Computed values

| Crystal | Space group | System | measured | Method | Remark | Result |
|---|---|---|---|---|---|---|
| B-doped zinc-blende Ga0.75Sc0.25N (4.17% of cations replaced) | - | stress-free, one quasi-random Ga34Sc12B2N48 cell | - | r2SCAN | not checked against measurements | lattice constant a 4.556 Å |
| HfO2:Y (Pca2₁, 6.25% cation-site substitution, 1.56% of O sites vacant for charge balance) | - | (001) film at -3% biaxial strain, one quasi-random Hf30Y2O63 cell | - | LDA | not checked against measurements | lattice constant a 5.038 Å; lattice constant b 4.843 Å; lattice constant c 5.139 Å |
| perovskite-type LaInO3 | - | stress-free, space group Pnma, pseudocubic axes a ≤ b ≤ c | - | LDA | this method missed its lab check | lattice constant a 4.064 Å; lattice constant b 4.083 Å; lattice constant c 4.083 Å; volume per formula unit 67.70 Å³ |
| polar orthorhombic (Pca21) ZrO2 with Gd on 12.5% of the cation sites and Nb on 12.5% of the cation sites | - | stress-free, one quasi-random Zr24Gd4Nb4O64 cell | - | r2SCAN+rVV10 | not checked against measurements | lattice constant a 5.294 Å; lattice constant b 5.088 Å; lattice constant c 5.113 Å |
| Rh | Fm-3m | under a constant hydrostatic pressure of 8 GPa | Rh (fcc, Fm-3m) at ambient pressure: a = 3.82 Å | r2SCAN | - | lattice constant a 3.767 Å |
| Er-doped zinc-blende AlN (50% of cations replaced) | - | stress-free, one quasi-random Al24Er24N48 cell | - | PBEsol | not checked against measurements | lattice constant a 4.770 Å |
| B2 CaPd | - | - | a = 3.518 Å (cP2) | PBEsol | - | lattice constant a 3.467 Å |
| the 180° domain wall on (21-30) in wurtzite Al0.083Ga0.917N | - | an IDB* with a kink every 2½ cells, whose step moves those kinks, one random arrangement of 216 sites | - | r2SCAN+rVV10 | - | lattice constant a (of a single domain) 3.170 Å; lattice constant c (of a single domain) 5.160 Å |
| Heusler Pd2ScAl | - | - | - | RPBE | the lattice has imaginary phonons at 295 K in one or more functionals | lattice constant a 6.442 Å |
| perovskite-type SrTiO3 with 2 Nb on the Ti sublattice and 1 vacancy on the Sr sublattice per 4 formula units | - | lowest arrangement found, stress-free, space group C2, pseudocubic axes a ≤ b ≤ c | - | LDA | not checked against measurements | lattice constant a 3.863 Å; lattice constant b 3.886 Å; lattice constant c 3.909 Å; volume per formula unit 58.69 Å³; mean bond angle at the anions that join octahedra 168.6 degrees |
| SrTiO3 (perovskite, 4 f.u.) with 1 La-for-Sr and 1 Na-for-Sr substitutions | - | lowest arrangement found, stress-free, space group P1, pseudocubic axes a ≤ b ≤ c | - | r2SCAN+rVV10 | not checked against measurements; its symmetry isn't settled | lattice constant a 3.862 Å; lattice constant b 3.873 Å; lattice constant c 3.896 Å; volume per formula unit 58.29 Å³; mean bond angle at the anions that join octahedra 166.7 degrees |
| La-doped zinc-blende Al0.67Sc0.33N (4.17% of cations replaced) | - | stress-free, one quasi-random Al30Sc16La2N48 cell | - | r2SCAN | not checked against measurements | lattice constant a 4.586 Å |
| LiPt | P-6m2 | - | a = 2.728, c = 4.226 Å (diffraction) | RPBE | - | lattice constant a 2.7797 Å; lattice constant c 4.2749 Å |
| wurtzite-structure AlN containing 25 at.% magnesium and 25 at.% hafnium relative to total cations | - | stress-free, one quasi-random Al24Mg12Hf12N48 cell | - | r2SCAN | not checked against measurements | lattice constant a 3.320 Å; lattice constant c 5.021 Å |
| rs-Al0.67Sc0.33N with 8.33 cation% Y | - | stress-free, one quasi-random Al28Sc16Y4N48 cell | - | r2SCAN+rVV10 | not checked against measurements | lattice constant a 4.301 Å |
| orthorhombic Pca2_1 Hf0.5Zr0.5O2 with La and Ce on 6.25% and 3.12% of the cation sites and compensating V_O on 1.56% of the O sites | - | stress-free, one quasi-random Zr15Hf14La2CeO63 cell | - | r2SCAN+rVV10 | not checked against measurements | lattice constant a 5.284 Å; lattice constant b 5.080 Å; lattice constant c 5.131 Å |
| wurtzite GaN with Ca on 8.33% of the cation sites and Si on 8.33% of the cation sites | - | stress-free, one quasi-random Ga40Ca4Si4N48 cell | - | PBEsol | not checked against measurements | lattice constant a 3.206 Å; lattice constant c 5.219 Å |
| wurtzite-type Al0.67Sc0.33N with lutetium substituted on 4.17% of the cation sites | - | stress-free, one quasi-random Al30Sc16Lu2N48 cell | - | r2SCAN+rVV10 | not checked against measurements | lattice constant a 3.291 Å; lattice constant c 4.995 Å |
| wurtzite-structure AlN containing 8.33 at.% zinc and 8.33 at.% hafnium relative to total cations | - | (0001) film at -3% biaxial strain, one quasi-random Al40Zn4Hf4N48 cell | - | r2SCAN+rVV10 | not checked against measurements | lattice constant a 3.067 Å; lattice constant c 5.110 Å |
| Sr2Cu6P5 | I4/mmm | - | a = 4.116, c = 24.649 Å (293 K, powder X-ray diffraction) | r2SCAN | - | lattice constant a 4.091 Å; lattice constant c 24.545 Å |
| LiPtIn2 | Fm-3m | - | - | r2SCAN | - | lattice constant a 6.543 Å |
| zb-Al0.67Sc0.33N:Zn,Ti with Zn on 4.17% and Ti on 4.17% of cation sites | - | stress-free, one quasi-random Al28Sc16Ti2Zn2N48 cell | - | r2SCAN+rVV10 | not checked against measurements | lattice constant a 4.548 Å |
| Ca/Ti co-doped rocksalt AlN with 12.5% Ca and 12.5% Ti on the cation sites | - | stress-free, one quasi-random Al36Ca6Ti6N48 cell | - | r2SCAN | not checked against measurements | lattice constant a 4.189 Å |
| hexagonal wurtzite ZnO with 4.17% anion-site S doping | - | stress-free, Zn48O46S2 cell | - | LDA | not checked against measurements | lattice constant a 3.209 Å; lattice constant c 5.190 Å |